First-principles data

Formula & Space group & System & experiment & Functional & Remark & Calculated bandgap [eV] \\
\hline
ScInAl$_2$N$_4$ & P4/mmm, no. 123 & - & - & PBEsol & - & 0.31 \\
epsilon-iron monosilicide & P2$_1$3, no. 198 & P = 12 GPa & FeSi (cubic B20, P213) at ambient pressure: band gap = 0.07 eV (single crystal, 10 K, infrared reflectivity with Kramers-Kronig analysis) & PBE & doubtful: the gap is so narrow that the bands may be crossed or inverted & 0.14 \\
RuCoPtNi & Pmmm & - & - & rev-vdW-DF2 & - & 0.00 \\
Hf$_2$ZrS$_2$Se$_4$ & Cm, no. 8 & P = 4 GPa & - & PBE+D3(BJ) & - & 0.00 \\